Ti2MoSn (Cmcm) was studied in PET-OMat-S (machine-learned potential), where its softest optical mode frequency at q = 0 (negative if unstable) equals 96.22 cm-1.
tetragonal SrCaCd (P4/nmm) was studied in HSEsol, where its softest optical mode frequency at q = 0 (negative if unstable) equals 56.72 cm-1.
Within PBEsol, monoclinic Rb2SrCd2S4 (C2/m) ((001) biaxial strain, ε_∥ = +2%, ε_⊥ = 0) is found to have a softest optical mode frequency at q = 0 (negative if unstable) of 40.55 cm-1, an orientationally averaged electronic relative permittivity ε_r,∞ of 4.505 and a zero-frequency electronic refractive index (directional average) of 2.122.
Within PBEsol, tetragonal MoPdNi2Ge2 (P4mm) (-1.5% uniaxial deformation along [001]) is found to have a softest optical mode frequency at q = 0 (negative if unstable) of 100.3 cm-1.
Within PET-OMAD-S (machine-learned potential), monoclinic In2BiSbSe4 (P2/m) (-0.8% equibiaxial strain in (001)) is found to have a softest optical mode frequency at q = 0 (negative if unstable) of 43.64 cm-1.
Within rVV10, ZrTe2 (R-3m) (+2.4% uniaxial strain along [11-20]) is found to have a softest optical mode frequency at q = 0 (negative if unstable) of 90.98 cm-1.
monoclinic Ac2Lu2Te5S (Cm) was studied in r2SCAN, where its softest optical mode frequency at q = 0 (negative if unstable) equals 40.36 cm-1.
tetragonal Sc2ZnGeN4 (I-4) was studied in HSE06, where its softest optical mode frequency at q = 0 (negative if unstable) equals 181.4 cm-1.
Within MACE-MPA-0 (machine-learned potential), hexagonal TiAg3 (P63/mmc) (+1% equibiaxial strain in (0001)) is found to have a softest optical mode frequency at q = 0 (negative if unstable) of 54.80 cm-1.
trigonal Ge2NiCl6 (P-3) was studied in r2SCAN+rVV10, where its softest optical mode frequency at q = 0 (negative if unstable) equals 65.33 cm-1.
Within r2SCAN, tetragonal Ni4Zn3Al (I4/mmm) (under 5 GPa) is found to have a softest optical mode frequency at q = 0 (negative if unstable) of 172.4 cm-1.
Hf2W3 (R-3m) was studied in PET-OMAD-S (machine-learned potential), where its softest optical mode frequency at q = 0 (negative if unstable) equals 115.5 cm-1.
trigonal WMo2S5Te (P3m1) (+0.5% equibiaxial strain in (0001)) was studied in r2SCAN+D3(BJ), where its softest optical mode frequency at q = 0 (negative if unstable) equals 22.83 cm-1.
tetragonal HfZrTa2Ge2 (I4mm) (+0.5% uniaxial deformation along [110]) was studied in PBEsol, where its softest optical mode frequency at q = 0 (negative if unstable) equals 98.36 cm-1.
Within r2SCAN, monoclinic AsNO (Cc) (fixed PNO cell) is found to have a softest optical mode frequency at q = 0 (negative if unstable) of 228.1 cm-1.
Within PET-OMat-S (machine-learned potential), Y2RuPdZn (Imm2) is found to have a softest optical mode frequency at q = 0 (negative if unstable) of 101.8 cm-1.
tetragonal K2CaMgAs2 (P-4m2) was studied in PBEsol, where its softest optical mode frequency at q = 0 (negative if unstable) equals 76.23 cm-1.
Within rVV10, O1-NiO2 (P-3m1) (+1.6% uniaxial strain along [1-100]) (remark: doubtful: it relaxed to a cell whose proportions differ from the given one's by over 8%) is found to have a softest optical mode frequency at q = 0 (negative if unstable) of 461.5 cm-1.
tetragonal CsAlF4 (P4/mmm) was studied in PET-MAD-S 1.6 (machine-learned potential), where its softest optical mode frequency at q = 0 (negative if unstable) equals 79.46 cm-1.
tetragonal Na2TeO4 (I-42m) was studied in SevenNet-0+D3(BJ) (machine-learned potential), where its softest optical mode frequency at q = 0 (negative if unstable) equals 107.8 cm-1.
Pt3Ni2Au (P4/mmm) (at 5 GPa) was studied in EAM (force field), where its softest optical mode frequency at q = 0 (negative if unstable) equals 57.03 cm-1.
Within r2SCAN, spinel Ge3N4 (uniaxially strained by +3% along [111], zero transverse strain) is found to have a softest optical mode frequency at q = 0 (negative if unstable) of 144.3 cm-1, an orientationally averaged electronic relative permittivity ε_r,∞ of 6.578, a zero-frequency electronic refractive index (directional average) of 2.565 and an extraordinary minus ordinary refractive index of 0.058. Experimentally, unstrained Ge3N4 (Fd-3m) has a refractive index of 2.4 (Brillouin scattering combined with laser ultrasonics).
trigonal Tl2AgRhH6 (P-3m1) was studied in HSE06, where its softest optical mode frequency at q = 0 (negative if unstable) equals -138.8 cm-1.
Ga4P3As (R-3m) (on the lattice of In4P3As) was studied in PBEsol, where its softest optical mode frequency at q = 0 (negative if unstable) equals -100.9 cm-1.